* NaCuTe (space group P4/nmm, #129): r2SCAN+rVV10 formation energy per atom -0.57 eV atom⁻¹
* InZr2NS2 (space group R-3m, #166): r2SCAN+rVV10 formation energy per atom -1.54 eV atom⁻¹
* Ba(BH4)2 (space group Fm-3m): DFT-r2SCAN formation energy per atom -0.45 eV atom⁻¹
* Bi5F (space group I-4m2, #119): r2SCAN+rVV10 formation energy per atom -0.38 eV atom⁻¹
* titanium hydride (space group P63mc, #186): DFT-r2SCAN formation energy per atom -0.46 eV atom⁻¹; vs lab value: TiH2 (phase not stated): formation enthalpy = -34.5 kcal/mol (298 K)
* Nb2ReOs (space group Fm-3m, #225): PBE0 formation energy per atom -0.40 eV atom⁻¹
* CsAsS2 (space group C2/m, #12): DFT-HSE06 formation energy per atom -0.71 eV atom⁻¹
* chromium silicon telluride (space group P-31m, #162): r2SCAN+rVV10 formation energy per atom -0.32 eV atom⁻¹
* CsRbSeO4 (space group C2/m, #12): DFT-r2SCAN formation energy per atom -1.52 eV atom⁻¹
* Ca(OH)F (space group Pnma): DFT-r2SCAN formation energy per atom -2.83 eV atom⁻¹
* molybdenum trioxide-II (space group P21/m, #11): vdW-DF-cx formation energy per atom -1.96 eV atom⁻¹; vs lab value: MoO3 (Pnma): formation enthalpy = -745.3 kJ/mol (298 K, Kubaschewski thermochemical tables)
* CsBrCl2 (space group Pnma): r2SCAN+rVV10 formation energy per atom -1.33 eV atom⁻¹
* delafossite copper indium oxide (space group R-3m, #166): DFT-r2SCAN formation energy per atom -1.32 eV atom⁻¹
* full-Heusler Ru2NbGa: DFT-r2SCAN formation energy per atom -0.59 eV atom⁻¹
* Li2Sn2O5 (space group C2/m, #12): DFT-r2SCAN formation energy per atom -1.89 eV atom⁻¹
* VPtAl (space group F-43m, #216): DFT-PBE formation energy per atom -0.55 eV atom⁻¹
* Li3Pt2H3 (space group I4/mmm, #139): DFT-PBEsol formation energy per atom -0.46 eV atom⁻¹
* FeTeSe (space group Pmn21, #31): DFT-r2SCAN formation energy per atom -0.16 eV atom⁻¹
* KSr2NF2 (space group P-3m1, #164): r2SCAN+rVV10 formation energy per atom -2.41 eV atom⁻¹
* Na2MgSnS4 (space group P2/m, #10): r2SCAN+rVV10 formation energy per atom -1.21 eV atom⁻¹
* LiTaS3 (space group R3c, #161): DFT-r2SCAN formation energy per atom -1.14 eV atom⁻¹
* gallium monoxide (space group Pnnm, #58): r2SCAN+rVV10 formation energy per atom -1.75 eV atom⁻¹
* CsAlTe2 (space group C2/c, #15): DFT-r2SCAN formation energy per atom -1.02 eV atom⁻¹
* Li2CrO2F (space group P63/mmc, #194): r2SCAN+U formation energy per atom -2.65 eV atom⁻¹